Calculated properties

Q: What does r2SCAN give for an isolated sheet of lead selenide (using the SnSe cell parameters) (remark: doubtful: it relaxed to a cell whose proportions differ from the given one's by over 8%)?
A: The calculated band gap E_g is 1.0 eV.

Q: What does LDA give for LiBS2 (P3m1)?
A: The lowest zone-centre optic mode frequency (negative when imaginary) is 122.7 cm⁻¹, the ε_∞ (isotropic average) is 6.389 and the mean long-wavelength refractive index is 2.528.

Q: What does PBE give for ordered Mo₀.₅W₀.₅Ru₂Co (P6̄m2, no. 187) ((0001) in-plane biaxial strain of +2%, no out-of-plane cell relaxation)?
A: The mean density of states in a window of roughly ±0.2 eV centred on E_F is 1.184 states/eV per atom, the electron spin polarization in an energy window around E_F is -3.38 %, the largest local spin magnetic moment μ_spin is 1.461 μB, the strain energy is 18.85 meV atom⁻¹ and the average in-plane stress (σ_xx + σ_yy)/2 (tensile > 0) is 10.66 GPa.

Q: What does PBE+D3(BJ) give for wurtzite aluminum arsenide ((0001) biaxial strain, ε = +3%)?
A: The volume is 24 Å3/atom.
In experiments on unstrained AlAs (F-43m), the volume is 22.67 Å³/atom (diffraction).

Task: estimate the PBEsol result for ordered Ga₀.₅Al₀.₅P₀.₅Sb₀.₅ (Pmm2, no. 25).
Answer: K_0 66 GPa

Task: estimate the PBE result for ZrSiC₂ (R3m, no. 160).
Answer: calculated smallest direct gap 1.028 eV

Q: What does PBEsol give for cobalt chromate (Pnma, no. 62)?
A: The mean nearest-neighbour (NN) spacing is 1.706 Å.

Q: What does PBE give for TiRb₃F₇ (P4/mbm, no. 127) (-0.5% uniaxial deformation along [100])?
A: The volume is 19 Å3/atom.
Experimentally, unstrained TiRb3F7 (P4/mbm) has a volume of 18.28 Å³/atom (diffraction).

Task: estimate the MACE-MPA-0 (machine-learned potential) result for CoFe₂Ru (P4/mmm, no. 123).
Answer: volume 12 Å3/atom

Task: estimate the PBEsol result for zinc silicon nitride (R3m, no. 160) (-0.75% uniaxial deformation along [112̄0]) (remark: without LO-TO splitting).
Answer: maximum zone-center phonon frequency (no LO-TO splitting) 1002 cm⁻¹

Task: estimate the PBE result for CsCl-type HgLa.
Answer: calculated band gap E_g 0.0 eV

Task: estimate the PBE+D3(BJ) result for BiSbS₂I₂ (Pmn2₁, no. 31) (+0.5% uniaxial deformation along [100]).
Answer: longest Bi bond length in the first coordination shell 2.772 Å and mean lateral strain ε_lat -0.189 %

Q: What does PW91 give for Co₃Ir₃MoTi (P4̄m2, no. 115)?
A: The mean density of states in a window of roughly ±0.2 eV centred on E_F is 0.656 states/eV per atom.

Q: What does PBE give for AlGa₂Y₂N₅ (I4mm, no. 107)?
A: The ρ_calc is 5.739 g/cm^3, the mean nearest-neighbour (NN) spacing is 2.026 Å, the cell length a is 3.332 Å, the unit cell dimension c is 21.59 Å and the mean distance between the yttrium site and the 6 closest atoms is 2.369 Å.

Q: What does PBEsol give for LuAuSn (F-43m)?
A: The mean density of states in a window of roughly ±0.2 eV centred on E_F is 0.073 states/eV per atom, the G_Hill is 47.05 GPa, the Hill-averaged Young's modulus is 121.4 GPa, the elastic stiffness constant C11 is 147.7 GPa, the elastic stiffness constant C12 is 70.74 GPa and the elastic stiffness constant C44 is 53.79 GPa.

Q: What does PBEsol give for ordered AgCl₀.₅I₀.₅ (P3m1, no. 156) (remark: without LO-TO splitting)?
A: The maximum zone-center phonon frequency (no LO-TO splitting) is 187 cm⁻¹.